compound & space group & system & measured & functional & remark & result \\
\hline
rock-salt PbTe & Fm-3m & - & smallest direct gap = 0.32 eV (rocksalt, 300 K), band gap = 0.29 eV (powder, diffuse reflectance), density = 8.16 g/cm³ (given as specific gravity) & HSE06+D3 & - & calculated least direct gap 1.02 eV; calculated band gap with spin-orbit coupling 0.00 eV; density 8.52 g/cm³; energy above competing phases -241 meV/atom \\
GaCuSeS & #9 & - & GaCuSeS (I-42d): band gap = 2.08 eV (experimental value quoted from Samanta) & HSE06 & - & calculated least direct gap 1.74 eV; calculated band gap with spin-orbit coupling 1.72 eV; density 4.95 g/cm³; energy above competing phases 6 meV/atom \\
MnTaO4 & P-1 & - & - & HSE06 & - & calculated least direct gap 3.13 eV; density 7.53 g/cm³; energy above competing phases -9 meV/atom \\
(010)-oriented SiTe surface & #36 & - & - & HSE06, as a correction to r2SCAN+rVV10 & - & ionisation energy by HSE06 at the most stable face 4.76 eV; electron affinity by HSE06 3.65 eV \\
BeCo$_{3}$Sc$_{2}$ & #166 & - & - & r²SCAN & - & energy of formation -0.27 eV per atom \\
ZrTi7N8 & Fm-3m & - & - & PBEsol & - & net moment 0.00 μB per atom \\
Co3Ge4 & C2/m & (20-1) surface & - & r²SCAN & - & work function 4.48 eV \\
Bi$_{2}$Sr$_{3}$Na$_{3}$P & #189 & - & - & evGW0 from r2SCAN & - & least direct gap by evGW0 1.61 eV \\
(210)-oriented CsCl-type OsSi surface & - & - & - & LDA & - & work function 5.04 eV \\
Sc$_{3}$Tb$_{2}$Si$_{4}$ & #14 & - & - & r²SCAN & 4f levels left out & calculated band gap 0.00 eV \\
MnZnTe$_{2}$ & #160 & - & - & r2SCAN+rVV10 & - & density 5.29 g/cm³; energy above competing phases 26 meV/atom; cohesive energy 3.06 eV/atom \\
Zr$_{12}$C$_{8}$N$_{5}$ & #156 & non-spin-polarized & - & r²SCAN & - & density 6.62 g/cm³; cohesive energy 7.35 eV/atom; states at Fermi level 0.18 per eV per atom \\
GaRh$_{5}$Ti$_{2}$ & #55 & - & - & r²SCAN & - & density 10.11 g/cm³; energy above competing phases -31 meV/atom; cohesive energy 5.77 eV/atom; states at Fermi level 0.56 per eV per atom \\
TaMoB & Cmcm & - & - & r²SCAN & - & bulk modulus 287 GPa \\
Sc$_{2}$Si$_{2}$O$_{7}$ & #11 & - & Sc2Si2O7 (C2/m): volume = 11.47 Å³/atom (diffraction) & r2SCAN+rVV10 & - & volume 11.1 Å³ per atom \\
Sc$_{2}$AsSe & #194 & - & - & r²SCAN & - & bulk modulus 89 GPa \\
VNbBa$_{2}$O$_{6}$ & #139 & - & - & HSE06 & - & net moment 0.00 μB per atom \\
Sc$_{2}$Ba$_{2}$O$_{5}$ & #55 & - & - & r²SCAN & - & shear modulus 54 GPa; Young's modulus 138 GPa \\
GaCoFe$_{3}$ & #166 & - & - & r²SCAN & - & largest atomic moment 2.94 μB; magnetisation 1.82 T; size of the spin polarisation at Fermi level 42 %; lead of parallel spins over the best other order 88 meV per magnetic atom \\
SnCdCu$_{2}$SeS$_{3}$ & #8 & - & - & HSE06+D3 & - & calculated band gap 1.16 eV \\
Zn$_{4}$Ti & #74 & - & - & PBEsol & - & mean surface energy of the equilibrium shape 1.458 J/m²; share of the equilibrium shape on its main form of face 22 %; flatness of the equilibrium shape 1.03; elongation of the equilibrium shape 1.1; sphericity of the equilibrium shape 0.95; formation energy of a 5 nm particle 0.008 eV per atom \\
(010)-oriented InZnGeAs$_{3}$ surface & #8 & - & - & r²SCAN & on (010), N next to Ge, H to As & barrier to splitting adsorbed NH3 in r2SCAN 1.07 eV; energy of NH3's fragments side by side in r2SCAN -0.58 eV; transition-state energy for splitting NH3 in r2SCAN -0.14 eV \\
(011)-oriented Sn$_{4}$Ho$_{3}$Li$_{4}$ surface & #71 & - & - & r²SCAN & on (011), C next to Ho, H to Ho and Sn & barrier to splitting adsorbed CH4 in r2SCAN 1.29 eV; barrier to splitting gaseous CH4 in r2SCAN 1.018 eV; transition-state energy for splitting CH4 in r2SCAN 1.02 eV \\
AuPd$_{6}$Fe & #225 & - & - & r²SCAN & - & energy of formation -0.08 eV per atom \\
IrCu & P4/nmm & (001) surface & - & BEEF-vdW, on RPBE's structures & - & adsorption energy of H by BEEF-vdW 0.09 eV; adsorption energy of CO by BEEF-vdW -0.95 eV; adsorption energy of H less that of CO by BEEF-vdW 1.04 eV \\
LiKTe & #129 & - & volume = 30.12 Å³/atom (diffraction) & r²SCAN & - & volume 30.1 Å³ per atom \\
(01$\bar{1}$2)-oriented HgCa$_{18}$Sr$_{8}$O$_{27}$ surface & #166 & - & - & r²SCAN & - & surface energy 0.68 J/m² \\
Ag$_{3}$Gd & #59 & - & - & r²SCAN & - & volume 20.5 Å³ per atom \\
Mo$_{15}$VFeMg$_{7}$O$_{56}$ & #1 & - & - & r2SCAN+U & - & shear modulus 26 GPa; Young's modulus 67 GPa \\
In$_{3}$Rh$_{7}$ & #11 & - & - & r²SCAN & - & bulk modulus 196 GPa \\
Al$_{6}$MoTi & #123 & - & - & r²SCAN & - & density 4.19 g/cm³; energy above competing phases -1 meV/atom; cohesive energy 4.38 eV/atom; states at Fermi level 0.22 per eV per atom \\
Co$_{4}$Gd$_{3}$Ge$_{4}$ & #217 & - & - & r²SCAN & - & density 8.64 g/cm³; energy above competing phases 39 meV/atom; cohesive energy 4.75 eV/atom; states at Fermi level 0.38 per eV per atom \\